Computed values

AM05 run on Na3Sr2CaSb2Bi (Amm2), (010) surface, 7.0 Å film finished: computed band gap = 0.41 eV
r2SCAN+rVV10 run on Sr2Zn2GeSn (P-6m2, #187), (11-20) facet, slab thickness = 4.5 Å finished: computed band gap = 0.45 eV
r2SCAN+D3(BJ) run on In3As2Sb (Cmc21, #36) finished: computed band gap = 0.00 eV
HSE run on AlAgSiTe3Se (P1, #1) finished: computed band gap = 2.24 eV
r²SCAN run on InAlLa2Se4 (Pm, #6) finished: computed band gap = 0.40 eV
HSE03+SOC run on PbLiCsSe2 (C2/m, #12), (100) facet, slab thickness = 7.6 Å finished: computed band gap = 2.02 eV
HSE run on In4AlAsSb4 (Imm2), (100) surface, 9.0 Å film finished: computed band gap = 1.23 eV
r²SCAN run on AlAu4Y5 (P4/mmm, #123), (110) facet, slab thickness = 7.5 Å finished: computed band gap = 0.00 eV
HSE run on cementite-type Cr3C, (001) facet, slab thickness = 6.7 Å finished: computed band gap = 0.00 eV
LDA run on rubidium calcium trichloride (RbCaCl3) (P4/mbm, #127), (101) facet, slab thickness = 8.7 Å finished: computed band gap = 4.50 eV
r²SCAN run on Au2Ba (I41/amd, #141), (100) facet, slab thickness = 8.9 Å finished: computed band gap = 0.00 eV
MGGAC run on magnesium scandium selenide (MgSc2Se4) (P-42m, #111) finished: computed band gap = 2.88 eV; vs observed: MgSc2Se4 (Fd-3m): optical gap 2.3 eV (a weak edge, below a stronger one near 2.8 eV, at 295 K, from a Tauc plot of absorption, on a powder)